First-principles data

Be₃CaSi₃Y₂ (P6̄2m, hexagonal)
functional: DFT (r2SCAN)
volume: 18 Å³/atom

Mg2NiH4 (P213)
functional: r²SCAN+rVV10
volume: 9 Å³/atom
lab value: Mg2NiH4 (C2/m): volume 9.81 Å³/atom (diffraction)

BaBe₂Rh₂ (I4/mmm, tetragonal), spin polarization neglected
functional: DFT (r2SCAN)
volume: 19 Å³/atom

Hg₄LiMgTb (Amm2, orthorhombic)
functional: DFT (r2SCAN)
volume: 21 Å³/atom